Task: estimate the GGA-PBE result for half-Heusler zirconium nickel tin (F-43m).
Answer: bulk modulus 126 GPa

Q: What does MACE-MPA-0 (machine-learned potential) give for 4H-silicon carbide ([1-100] axis strained uniaxially by +0.8%) (remark: without LO-TO splitting)?
A: The ω_max(Γ) is 876 1/cm.
As measured, unstrained SiC (3-layer polytype, F-43m) has a highest zone-centre phonon of 795 cm⁻¹ (Raman).

Q: What does CHGNet 0.3.0 (machine-learned potential) give for tungsten(VI) oxide (WO₃) (Pm-3m) (remark: doubtful)?
A: The E − E(P4/ncc) is 2.72 meV atom⁻¹.

Q: What does GGA-PBEsol give for Co₇Ti₄Ge₆ (Im-3m) (under an applied pressure of 6 GPa)?
A: The volume is 12 Å³ per atom.

Q: What does WC give for Hg₂AsI (R-3m) (remark: doubtful: it includes the strain energy of another functional's geometry)?
A: The E_form is -0.1 eV atom⁻¹.

Task: estimate the GGA-PBEsol result for ZnLa₄As₄O (P-43m) (+3% biaxial strain parallel to (001)).
Answer: theoretical density 6.116 g/cm^3, ⟨d_NN⟩ 2.440 Å, d_min(La–first shell) 2.400 Å, distance from La to its farthest first-shell neighbor 2.400 Å and strain perpendicular to the (001) plane -1.961 %

Q: What does PW91 give for NaCl-type lithium hydride (+2% biaxial strain parallel to (001))?
A: The theoretical E_g (direct) is 3.162 eV.

Q: What does rigid-ion Morse (force field) give for brookite titanium dioxide (+1.5% biaxial strain parallel to (100))?
A: The volume is 11 Å³ per atom.
In the lab, unstrained TiO2 (Pbca) shows a volume of 10.72 Å³/atom (diffraction).

Task: estimate the Stillinger-Weber (force field) result for Zn5S3Te2 (C2) (+3% uniaxial strain along [010], other dimensions held).
Answer: strain energy per atom 7.767 meV atom⁻¹ and σ (uniaxial, tension positive) 3.491 GPa

Q: What does GGA-PBEsol give for AuCuSnBi (P2/m) (+1.6% uniaxial strain along [010])?
A: The near-Fermi-level density of states (DOS, window half-width ≈ 0.2 eV) is 0.401 states/eV per atom.

Q: What does GW (G0W0@LDA) give for Mg₂Br₃I (P3m1) (under an applied pressure of 3 GPa)?
A: The theoretical electronic band gap is 4.8 eV.

Task: estimate the GGA-PBEsol result for silica (SiO₂) (Ima2) (-1% biaxial strain parallel to (001)).
Answer: unit-cell parameter a 9.766 Å, cell parameter along the b axis 8.529 Å, c-axis lattice parameter 5.134 Å, theoretical density 1.867 g/cm^3, ⟨d_NN⟩ 1.614 Å and d_min(O–first shell) 1.606 Å
Measurements on unstrained SiO2 (α-tridymite) find a density of 2.27 g/cm³ (298 K).

Q: What does GGA-PBE give for Zn5Se2Te3 (R3m)?
A: The volume is 27 Å³ per atom.

Q: What does MACE-MPA-0 (machine-learned potential) give for CuInSSe (Pmm2) (-2.25% uniaxial strain along [100], other dimensions held)?
A: The frequency of the lowest Γ-point optical mode (negative values denote imaginary frequencies) is 53.38 1/cm.

Task: estimate the GGA-PBE result for zinc-blende gallium nitride (F-43m) (uniaxial [111] strain of +3%, laterally clamped).
Answer: theoretical electronic band gap 1.3 eV
In experiments on unstrained GaN (zincblende, F-43m), the band gap is 3.28 eV (0 K).

Q: What does GGA-PBEsol give for CdCaGeP₂ (P6₃mc) ([11-20] axis strained uniaxially by +1%)?
A: The unit-cell parameter a is 3.951 Å, the c-axis lattice parameter is 16.67 Å, the theoretical density is 4.199 g/cm^3, the ⟨d_NN⟩ is 2.568 Å, the d_min(Cd–first shell) is 2.509 Å and the distance from Cd to its farthest first-shell neighbor is 2.648 Å.

Q: What does PET-OMat-S (machine-learned potential) give for L12 LaPb3 (Pm-3m)?
A: The volume is 31 Å³ per atom.
Measurements on it find a volume of 30.16 Å³/atom (diffraction).

Q: What does PBE+U give for Ta₂CrRbO₇ (Pmc2₁)?
A: The E_form is -2.9 eV atom⁻¹.

Q: What does GGA-PBE give for WTiO₅ (I4mm) (under an applied pressure of 3 GPa)?
A: The volume is 17 Å³ per atom.

Q: What does GGA-PBE give for SnAg₂Au (Amm2) (with the lattice vectors of AuCu₂Sn)?
A: The near-Fermi-level density of states (DOS, window half-width ≈ 0.2 eV) is 0.243 states/eV per atom.

Task: estimate the GGA-PBEsol result for ZnCoTe₂ (R3m) ([1-100] axis strained uniaxially by +3%).
Answer: net magnetic moment μ 0.4 μB/atom

Task: estimate the GFN1-xTB (tight binding) result for B₆N₅P (Cm) (-2% biaxial strain parallel to (010)).
Answer: volume 7 Å³ per atom

Q: What does HSE06@PBE give for GeSi2N4 (Pm)?
A: The theoretical electronic band gap is 5.2 eV.

Task: estimate the GGA-PBEsol result for SnZrBa₂O₆ (Fm-3m).
Answer: E_form -2.9 eV atom⁻¹

Q: What does GGA-PBEsol give for In4PSb3 (P-4m2)?
A: The Voigt–Reuss–Hill shear modulus is 22.51 GPa, the Hill-averaged Young's modulus is 58.23 GPa, the elastic stiffness coefficient c11 is 81.70 GPa, the elastic stiffness coefficient c12 is 22.80 GPa, the elastic stiffness coefficient c13 is 36.85 GPa and the elastic stiffness coefficient c33 is 66.64 GPa.

Q: What does GGA-PBEsol give for Ga5AlAs5Sb (P3m1)?
A: The unit-cell parameter a is 4.045 Å, the c-axis lattice parameter is 20.03 Å, the theoretical density is 5.099 g/cm^3 and the ⟨d_NN⟩ is 2.471 Å.

Q: What does GW (G0W0@PBE) give for LiC (Immm) (+2% biaxial strain parallel to (010))?
A: The theoretical electronic band gap is 5.4 eV.

Task: estimate the GGA-PBE result for Pt₂CuO₃ (I4/mmm).
Answer: near-Fermi-level density of states (DOS, window half-width ≈ 0.2 eV) 0.582 states/eV per atom

Q: What does BLYP give for PtPd₂Fe (Fmmm) (spins antiparallel between neighbouring (010) planes)?
A: The near-Fermi-level density of states (DOS, window half-width ≈ 0.4 eV) is 1.039 states/eV per atom and the maximum atom-resolved spin moment is 3.201 μB.

Task: estimate the GGA-PBE result for CsRbHfI6 (F-43m) (remark: without LO-TO splitting).
Answer: ω_max(Γ) 147 1/cm

Task: estimate the PET-OMat-S (machine-learned potential) result for a sheet of W2VS4Se2.
Answer: E_form -0.8 eV atom⁻¹

Task: estimate the PET-MAD-S 1.6 (machine-learned potential) result for TaReSi (Ima2).
Answer: volume 15 Å³ per atom